At the r2SCAN meta-GGA level, ordered Mg0.25Hg0.5Cd0.25S [No. 121] shows an electronic dielectric permittivity ε_el (r2SCAN meta-GGA) of 6.24.

According to r2SCAN+U ΔSCF, scaled to measurement, CaHf(PO4)2 [No. 62] has an estimated E_abs (Ce³⁺, lowest 4f→5d) of 3.83 eV.

At the r2SCAN+rVV10 level, LaMgSiO4F [No. 15] shows a compression modulus of 130 GPa.

At the r2SCAN meta-GGA level, the Y2MgHfS6 (112) surface [No. 14] shows a specific surface energy of 0.72 J/m².

At the r2SCAN meta-GGA level, pyrochlore silver metaantimonate shows a formation energy from the elements of -1.15 eV per atom.

According to r2SCAN+rVV10, moganite (silicon(IV) oxide) [No. 15] has a cell volume per atom of 12.2 A^3/atom. In experiments on it, the volume is 12.67 Å³/atom (298 K, diffraction).

At the an estimate of Ce³⁺'s light (r2SCAN+U ΔSCF and a learned potential's force constants) level, LiSr2Mg2AlN4 [No. 1] shows an estimated Stokes shift of the Ce³⁺ emission of 0.52 eV and an estimated FWHM of each of the two Ce³⁺ emission bands at 300 K of 292 meV.

According to r2SCAN meta-GGA, Zr2Ni12P7 [No. 174] has a compression modulus of 207 GPa.

At the r2SCAN meta-GGA level, the BeAl2SiO6 (121) surface [No. 53] shows a specific surface energy of 1.76 J/m².

According to r2SCAN meta-GGA, MnPd2Zn [I4/mmm] has a compression modulus of 151 GPa.

According to r2SCAN meta-GGA, LuScZrWRu4 [No. 160] has a total magnetic moment per atom of 0.00 μ_B/atom.

According to r2SCAN+U, ZnNiMn3O8 [No. 166] has a total magnetic moment per atom of 0.54 μ_B/atom.

According to r2SCAN meta-GGA, LiCuTa2S4 [No. 11] has a mass per unit volume of 7.26 g/cc and a cohesive energy (E_coh) of 5.31 eV per atom.

At the r2SCAN+rVV10 level, KNdTeSe [No. 160] shows a cell volume per atom of 33.6 A^3/atom.

At the r2SCAN meta-GGA level, Ni3Pd2 [No. 166] (remark: the magnetic order is undecided) shows a largest local moment of 1.00 Bohr magnetons, a saturation magnetic polarisation J_s of 0.58 T, an abs(P(E_F)) of 63 % and a ferromagnetic stabilization energy relative to the lowest competing magnetic order of 2 meV per magnetic atom.

According to r2SCAN meta-GGA, the (11-20) surface of ScTi2Mo2Ru2 [R-3m] has a work function φ of 4.33 eV.

At the r2SCAN+rVV10 level, Hg3IrBr9 [No. 147] shows a total magnetic moment per atom of 0.00 μ_B/atom.

According to r2SCAN meta-GGA, Li4UO5 [No. 87] has a formation energy from the elements of -2.71 eV per atom. In the lab, Li4UO5 (I4/m) shows a formation enthalpy of -2639.4 kJ/mol, or -2.7356 eV/atom (298.15 K, solution calorimetry).

At the r2SCAN meta-GGA level, CaMnO2 [No. 166] shows a formation energy from the elements of -2.52 eV per atom.

According to r2SCAN+rVV10, disodium peroxide (Na2O2) [No. 189] has a self-trapped hole (STH) binding energy of 1.01 eV and a hole polaron level depth (ε_pol − E_VBM) of 2.46 eV.

At the RPBE level, the LaNiCu (101) surface [No. 62] (remark: on (101), next to Cu, La and Ni) shows an E_a(N2(g) dissociative adsorption, RPBE) of 0.32 eV, a dissociation barrier of adsorbed N2 (RPBE) of 0.77 eV, a RPBE energy of the N2 dissociation transition state relative to the gas-phase molecule and clean surface of 0.32 eV and a dissociative chemisorption energy of N2 with fragments on neighbouring sites at the RPBE level of -1.32 eV.

At the r2SCAN meta-GGA level, Al8C3N4 [No. 166] shows a compression modulus of 184 GPa.

According to r2SCAN meta-GGA, TiGa2Ge [No. 139] has a shear elastic modulus of 47 GPa and a Young modulus of 124 GPa.

According to r2SCAN meta-GGA, ScPt3 [No. 194] has a formation energy from the elements of -1.04 eV per atom. Measurements on ScPt3 (Pm-3m) find a formation enthalpy of -380 kJ/mol.

According to r2SCAN+rVV10, ordered Sr0.5Ca0.5Bi [No. 187] has a total magnetic moment per atom of 0.00 μ_B/atom.

At the r2SCAN meta-GGA level, the CoSn-type PtTl (10-12) surface shows a specific surface energy of 0.73 J/m².

According to r2SCAN+rVV10, the BiMgSbO6 (03-32) surface [No. 150] (remark: a learned potential puts a cut that couldn't be used 0.15 J/m² lower) has a semilocal electron affinity χ = E_vac − E_C of 6.59 eV and an E_vac − E_VBM (semilocal DFT) of 7.44 eV.

According to r2SCAN meta-GGA, the (013) surface of In8ZrRu(BO3)10 [P-1] (on: cation) has an adsorption energy E_ads of CO on a surface metal or metalloid cation of -3.02 eV.

According to r2SCAN+rVV10, the K2Ca3Co8Ge8 (001) surface [No. 139] has a work function φ of 2.39 eV.

According to r2SCAN meta-GGA, Sr2Hf3N5 [No. 166] has a mass per unit volume of 9.50 g/cc, an energy above the convex hull of competing phases of 7 meV per atom, a cohesive energy (E_coh) of 6.34 eV per atom and a Fermi-level density of states of 0.15 per eV per atom.

At the r2SCAN+rVV10 level, the MnIn23As8Se23Br (010) surface [No. 8] shows a specific surface energy of 0.55 J/m².

According to r2SCAN+rVV10, Gd3RuO7 [Cmcm] has a compression modulus of 151 GPa.